Simulation summary

Ga₄InP₄As(010) surface (space group Cm) (thickness t = 3.9 Å) was studied in DFT (PBEsol), where its computed band-gap energy equals 1.72 eV. Within hybrid DFT (HSE06), Al₈Cu₂Co₃(110) surface (space group Cmmm) (thickness t = 6.5 Å) is found to have a computed band-gap energy of 0.00 eV. Within hybrid DFT (HSE06), Y₃C₂ (space group R3̄m) is found to have a computed band-gap energy of 0.00 eV. A freestanding sheet of TiHf₃S₄Se₄ (space group Pm) (N = 2 layers) was studied in TASK, where its computed band-gap energy equals 0.87 eV. Within r2SCAN+D3(BJ), In₃P₂As (space group C2) is found to have a computed band-gap energy of 0.77 eV. Within DFT-LDA, a (110) film of ZrAuGa (about 13 Å thick, with In for the outermost Ga) is found to have a computed band-gap energy of 0.00 eV. AlCu₂Ag(100) surface (space group Pmmn) (thickness t = 12.9 Å) was studied in PBEsol+D3(BJ), where its computed band-gap energy equals 0.00 eV. Within hybrid DFT (HSE06), InBi₂SbTe₆(010) surface (space group Imm2) (thickness t = 12.7 Å) is found to have a computed band-gap energy of 0.00 eV. The (010) surface of Pb5S2SeTe2 (space group Imm2) (9.3 Å film) was studied in DFT (PBEsol), where its computed band-gap energy equals 0.71 eV. SnGe₂Te₆ (space group C2/c) was studied in hybrid DFT (HSE06), where its computed band-gap energy equals 0.75 eV. CsBr (space group P6₃/mmc) was studied in HSE12, where its computed band-gap energy equals 5.44 eV. Measurements on CsBr (Pm-3m) find a band gap of 7.3 eV. Ca3CuGa3Sn2 (space group P-62m) was studied in rMS-RPBEl, where its computed band-gap energy equals 0.00 eV. Within HSE06+D3, HfTeHBr (space group R3m) is found to have a computed band-gap energy of 2.17 eV. Within HSEsol, Al₂CO (space group I4̄2d) is found to have a computed band-gap energy of 2.76 eV. Within r2SCAN+D3(BJ), TiHfSSe₃ (space group Pm) (remark: doubtful: the gap is so narrow that the bands may be crossed or inverted) is found to have a computed band-gap energy of 0.08 eV. ReSrSi (space group P4/nmm) was studied in DFT (PBEsol), where its computed band-gap energy equals 0.00 eV.